Computed values

PtAg (P63/mmc); HISS; calculated band gap: 0.00 eV
Pt$_4$S$_3$Se$_5$ (P3m1), +2% biaxial strain in the (0001) plane; r2SCAN+D3(BJ); calculated band gap: 0.00 eV
CdPbGe$_2$P$_4$ (I-4); LDA; calculated band gap: 0.00 eV
Sc$_2$SbTe (P4/mmm); OFR2; calculated band gap: 0.00 eV
CaLa$_2$Ga (P4mm); SCAN; calculated band gap: 0.00 eV
ScCuSe$_2$ (C2/m); LDA; calculated band gap: 0.65 eV
HfPd$_2$ (Fmmm); HSE06; calculated band gap: 0.00 eV
FeAs2 (Pnnm); MN12-SX; calculated band gap: 1.59 eV; vs observed: band gap 0.2 eV (marcasite)
In$_5$P$_4$As (R3m); LAK; calculated band gap: 1.20 eV
YAgSi (P-62m); HSE06; calculated band gap: 0.00 eV
La4Ru4Si3Ge (I4mm), at 0.5 GPa; PBEsol; calculated band gap: 0.00 eV
lithium oxide (Pnma), -0.5% uniaxial strain along [010]; r²SCAN; calculated band gap: 6.62 eV; vs observed: unstrained Li2O (Fm-3m): optical gap 6.6 eV (optical absorption)
Al3GaN2P2 (Cmm2); PBEsol; calculated band gap: 0.00 eV
LiAg$_3$Sr$_4$As$_4$ (I-42m); HSE06; calculated band gap: 0.63 eV
Sn$_4$Se$_2$STe (Cmmm), on the lattice of Pb4Se2STe; B3LYP; calculated band gap: 0.74 eV
AlB$_2$As$_3$ (I-4m2); r2SCAN+D3(BJ); calculated band gap: 0.90 eV
mazorite (Ba$_3$P$_2$O$_8$); HLE16; calculated band gap: 6.24 eV
cesium iodide (P6$_3$/mmc); DD-PBE0; calculated band gap: 6.42 eV; vs observed: CsI (Pm-3m): band gap 6.2 eV
LaYMo$_2$N$_6$ (Pm), +2.4% uniaxial strain along [001]; M06-HF; calculated band gap: 7.81 eV
In$_4$SnO$_8$ (C2/m), -0.8% uniaxial strain along [001]; HSE06; calculated band gap: 2.73 eV
YZrP2 (P4/mmm); HISS; calculated band gap: 0.00 eV
RbIrS$_2$ (R-3m); r2SCAN+D3(BJ)-ATM; calculated band gap: 1.50 eV
Ni$_3$Sb (P6$_3$/mmc); HSE06; calculated band gap: 0.00 eV
MgCd$_4$O$_5$ (I-4), -2.25% uniaxial strain along [001], other dimensions held; r²SCAN; calculated band gap: 0.71 eV